DFT results

compound	space group	system	theory	remark	V/N [Å³/atom]	expt.
tetragonal CoPt4Ni	P4/mmm, tetragonal	-	DFT (PBEsol)	-	13.6	-
tetragonal lithia	P42/mnm, tetragonal	(110)-plane biaxial strain: -3.6%	rigid-ion Morse (force field)	-	9.4	unstrained Li2O (Fm-3m): volume = 8.23 Å³/atom (diffraction)
cubic BSbO4	F-43m, cubic	-	r2SCAN meta-GGA	doubtful: two programs disagree under PBEsol	18.1	-
monoclinic sulfuric acid	C2/c, monoclinic	-	rVV10	-	10.8	volume = 11.15 Å³/atom (diffraction)